DFT results

## monoclinic Nb$_6$C$_5$ (C2/m), +1.2% axial strain in the [100] direction
revPBE results
N(E) within ~0.4 eV of E$_F$: 0.356 states/eV per atom

## Ga$_3$Al$_3$N$_4$As$_2$ (Pmm2), uniaxially strained by +2% along [010], zero transverse strain
r²SCAN results
N(E) within ~0.4 eV of E$_F$: 0.089 states/eV per atom
elastic strain energy: 3.762 meV/atom
σ$_{uniaxial}$ (tensile > 0): 4.386 GPa

## WTiO$_4$ (Pmn2$_1$)
vdW-DF-cx results
N(E) within ~0.4 eV of E$_F$: 0.417 states/eV per atom

## Nb3VO8 (Cmmm)
GGA-PBEsol results
remark: not the ground state
N(E) within ~0.4 eV of E$_F$: 0.474 states/eV per atom
spin polarization near the Fermi level: 27.80 %
max. atomic spin moment m$_s$: 1.436 μ_B

## TaNbN$_2$ (P321)
GGA-PBE results
N(E) within ~0.4 eV of E$_F$: 0.117 states/eV per atom

## diniobium carbide (Pnma), +1.6% axial strain in the [010] direction
TPSS results
N(E) within ~0.4 eV of E$_F$: 0.462 states/eV per atom

## Ba$_2$CdSnH$_8$ (P4mm), biaxial ε$_∥$ = -3%, (001) plane
r2SCAN+D3(BJ) results
remark: doubtful
N(E) within ~0.4 eV of E$_F$: 0.064 states/eV per atom

## CuFe$_2$Co$_2$Ni$_7$ (P$\bar{4}$m2)
LDA results
N(E) within ~0.4 eV of E$_F$: 1.075 states/eV per atom
spin polarization near the Fermi level: -47.31 %
max. atomic spin moment m$_s$: 2.561 μ_B

## Si$_2$CGe (P3m1), +1.5% axial strain in the [1$\bar{1}$00] direction
GGA-PBEsol results
N(E) within ~0.4 eV of E$_F$: 0.224 states/eV per atom
elastic strain energy: 1.182 meV/atom
σ$_{uniaxial}$ (tensile > 0): 1.721 GPa

## InCuO (Cmme)
PBEsol+U results
N(E) within ~0.4 eV of E$_F$: 0.129 states/eV per atom

## CoCu$_3$Al$_8$ (C2), biaxial ε$_∥$ = +1%, (001) plane
GGA-PBE results
N(E) within ~0.4 eV of E$_F$: 0.398 states/eV per atom

## Ge$_3$Si$_3$C (Cm)
GFN1-xTB (tight binding) results
N(E) within ~0.4 eV of E$_F$: 0.096 states/eV per atom

## ZnCdPbO$_3$ (P4mm)
LDA results
N(E) within ~0.4 eV of E$_F$: 0.066 states/eV per atom

## Ni3SSe2 (P3m1)
AM05 results
N(E) within ~0.4 eV of E$_F$: 0.807 states/eV per atom

## honeycomb sodium iridate
optB86b-vdW results
N(E) within ~0.4 eV of E$_F$: 0.499 states/eV per atom
spin polarization near the Fermi level: -36.46 %
max. atomic spin moment m$_s$: 0.622 μ_B
lab value: ordered moment = 0.22 μB (single crystal, for Ir, single-crystal neutron diffraction)

## HfNb$_3$Si$_8$ (C222)
GGA-PBE results
N(E) within ~0.4 eV of E$_F$: 0.304 states/eV per atom

## W2MoO9 (P4/mmm)
GGA-PBE results
N(E) within ~0.4 eV of E$_F$: 0.092 states/eV per atom

## tungsten triselenide (P6/mmm)
GGA-PBE results
N(E) within ~0.4 eV of E$_F$: 0.751 states/eV per atom

## Ag$_5$CuSn$_2$ (P2$_1$/m)
GGA-PBEsol results
N(E) within ~0.4 eV of E$_F$: 0.253 states/eV per atom

## orthorhombic dinickel germanide, biaxial ε$_∥$ = -2.25%, (001) plane
WC results
N(E) within ~0.4 eV of E$_F$: 0.507 states/eV per atom

## delta-MoN (P63mc)
revTPSS results
remark: doubtful: the average over energy may be far from the value at the Fermi level itself, and can even change the other way
N(E) within ~0.4 eV of E$_F$: 0.401 states/eV per atom

## InB$_7$N$_8$ (Imm2)
LDA results
N(E) within ~0.4 eV of E$_F$: 0.048 states/eV per atom

## Sn$_2$GeC (Pm)
GGA-PBE results
N(E) within ~0.4 eV of E$_F$: 0.326 states/eV per atom

## monoclinic silver telluride, biaxial ε$_∥$ = +0.75%, (001) plane
GGA-PBEsol results
N(E) within ~0.4 eV of E$_F$: 0.141 states/eV per atom
elastic strain energy: 0.639 meV/atom
average in-plane stress (σ$_{xx}$ + σ$_{yy}$)/2 (tensile > 0): 0.618 GPa